Computed values

When Hf2Si (I4/mcm) is calculated with optB88-vdW, the electronic DOS in a window of about ±0.4 eV centered on the Fermi energy is 0.460 states/eV per atom.

We ran r2SCAN meta-GGA on Ba2InTe4 (barium indium telluride) (P21/m, No. 11) and found that its electronic DOS in a window of about ±0.4 eV centered on the Fermi energy is 0.075 states/eV per atom.

We ran DFT (PBEsol) on the (110) facet of HfZr2Ti2N5 (hafnium zirconium titanium nitride) (I4mm, No. 107) (t_film = 8.9 Å) and found that its ⟨d_NN⟩ is 2.101 Å, its film thickness (nucleus to nucleus) is 6.822 Å and its minimum nearest-neighbour distance is 1.973 Å.

When a neutral Cd-site vacancy (V_Cd) in Na6CdGe2 (sodium cadmium germanide) (C2/m, No. 12) (36-atom cell, μ_i = μ_i(pure element)) is calculated with r2SCAN meta-GGA, the formation energy is 1.3 eV.

When SrPdTe (strontium palladium telluride) (I41md, No. 109) is calculated with r2SCAN+rVV10, the average volume per atom is 27 A^3/atom.

We ran N12 on substitutional Sb on the Ta site (Sb_Ta) (site 2 of 2) in Ta2W3S8Se2 (P1, No. 1) (substitution level 1/4) (remark: doubtful: the average over energy may be far from the value at the Fermi level itself, and can even change the other way) and found that its electronic DOS in a window of about ±0.4 eV centered on the Fermi energy is 0.271 states/eV per atom.

We ran HSE06 hybrid DFT on ZrNiSi2 (zirconium nickel silicide) (Cmcm, No. 63) and found that its electronic DOS in a window of about ±0.4 eV centered on the Fermi energy is 0.184 states/eV per atom.

When zircon-type ScAsO4(110) (I41/amd, No. 141) (t_film = 9.5 Å) is calculated with WC, the E_vac − E_VBM is 7.9 eV.

When a two-dimensional crystal of SnZnS2 (tin zinc sulfide) (P63mc, No. 186) (1L) is calculated with HSE06 hybrid DFT (remark: doubtful), the E_vac − E_VBM is 4.5 eV.

When a (010) surface slab of intermetallic TiCoAl4 (ca. 10 Å thick, in the ordered crystal's own setting, outermost Al sites occupied by Pt) is calculated with DFT-LDA, the electronic DOS in a window of about ±0.2 eV centered on the Fermi energy is 0.744 states/eV per atom.

We ran r2SCAN meta-GGA on Cd4HgS4Te(100) (Imm2, No. 44) (t_film = 6.4 Å) and found that its CBM depth below vacuum is 4.2 eV.

Experimentally, HfS3 (P21/m) has a band gap of 2.45 eV (monoclinic P2_1/m, single crystal, UV-VIS absorption). We ran DD-RSH-CAM on HfS3 (hafnium sulfide) (P21/m, No. 11) and found that its calculated max. energy gap near E_F is 2.218 eV and its calculated HOMO-LUMO energy gap ΔE_HL is 2.218 eV.

We ran DFT (PBEsol) on intermetallic Mo9Pt2Ag (P2/m, No. 10) and found that its electronic DOS in a window of about ±0.4 eV centered on the Fermi energy is 0.784 states/eV per atom.

When Ba4Sr2N3H3 (C2/m, No. 12) is calculated with DFT (PBEsol), the mean clamped-ion dielectric constant is 7.368 and the n_avg (long-wavelength limit, mean over directions) is 2.714.

When ZrTiNb2N4 (zirconium titanium niobium nitride) (P3m1, No. 156) is calculated with r2SCAN meta-GGA, the a is 3.014 Å, the cell length c is 10.89 Å, the volumetric mass density is 7.388 g/cm^3, the ⟨d_NN⟩ is 2.183 Å and the minimum nearest-neighbour distance is 2.121 Å.

Experimentally, GaAs (cubic, F-43m) has a band gap of 1.42 eV (direct). We ran HISS on GaAs (gallium arsenide) (Cmc21, No. 36) and found that its calculated electronic band gap is 1.7 eV.

We ran HSE06 hybrid DFT on Cu2GeO3(010) (Cc, No. 9) (t_film = 15.9 Å) (remark: doubtful: the cells may differ in a second way, such as a distortion that only some of them made, so their differences needn't come from the stated change) and found that its E_vac − E_VBM is 6.3 eV.

When CaZnTeO5(110) (C2/c, No. 15) (t_film = 10.1 Å) is calculated with r2SCAN meta-GGA, the E_vac − E_VBM is 6.5 eV.

We ran r2SCAN+rVV10 on a neutral B-site vacancy (V_B) in Nb3Ru5B2 (niobium ruthenium boride) (P4/mbm, No. 127) (40-atom cell, μ_i = μ_i(pure element)) and found that its formation energy is 1.9 eV.

We ran r2SCAN meta-GGA on Ni2SnSb (Pmmn) and found that its a is 3.947 Å, its lattice parameter b is 5.051 Å, its cell length c is 6.821 Å, its volumetric mass density is 8.739 g/cm^3, its ⟨d_NN⟩ is 2.555 Å and its minimum nearest-neighbour distance is 2.512 Å.

We ran DFT (PBEsol) on intermetallic Y6Rh5Pd (Cmmm, No. 65) and found that its electronic DOS in a window of about ±0.4 eV centered on the Fermi energy is 0.496 states/eV per atom.

We ran DFT (PBEsol) on KLuO2 (potassium lutetium oxide) (P63/mmc, No. 194) and found that its average volume per atom is 15 A^3/atom.

We ran HSE06+D3 on a two-dimensional crystal of AsSe2 (C2/m, No. 12) (2L) and found that its ⟨d_NN⟩ is 2.358 Å, its separation of the outermost nuclei along the surface normal is 8.431 Å and its average spacing between neighboring layers is 5.408 Å.

When intermetallic CaMg2Cu4 (I4/mmm, No. 139) is calculated with r2SCAN meta-GGA, the electronic DOS in a window of about ±0.2 eV centered on the Fermi energy is 0.325 states/eV per atom.

When Co2Zn2SnSi (cobalt zinc tin silicide) (Amm2, No. 38) is calculated with DFT (PBEsol), the average volume per atom is 15 A^3/atom.

When MgGaAs (magnesium gallium arsenide) (C2, No. 5) is calculated with HSE06 hybrid DFT, the calculated electronic band gap is 0.6 eV.

We ran r2SCAN meta-GGA on the (10-10) facet of NiGaF6 (nickel gallium fluoride) (R-3, No. 148) (t_film = 4.2 Å) and found that its surface formation energy is 0.4 J m⁻².

We ran r2SCAN meta-GGA on intermetallic Ti2MoAl(110) (P4/mmm, No. 123) (t_film = 11.4 Å) and found that its electronic DOS in a window of about ±0.2 eV centered on the Fermi energy is 0.924 states/eV per atom.

We ran r2SCAN meta-GGA on the (111) facet of Sc6In2N (scandium indium nitride) (Fm-3m, No. 225) (t_film = 15.4 Å) and found that its work function Φ is 3.9 eV.

When Sb substituting for As in Sc4AsTe3 (Cmmm) (1 in 4) is calculated with r2SCAN meta-GGA, the substitution energy is 1.1 eV.

When a (11-20) surface slab of GdCuO2 (gadolinium copper oxide) (ca. 7 Å thick, in the ordered crystal's own setting, outermost Gd sites occupied by Co) is calculated with HISS, the CBM depth below vacuum is 3.7 eV.

We ran rev-vdW-DF2 on YSeF(11-20) (P63/mmc, No. 194) (t_film = 9.9 Å) (remark: doubtful: it includes the strain energy of another functional's geometry) and found that its surface formation energy is 1.0 J m⁻².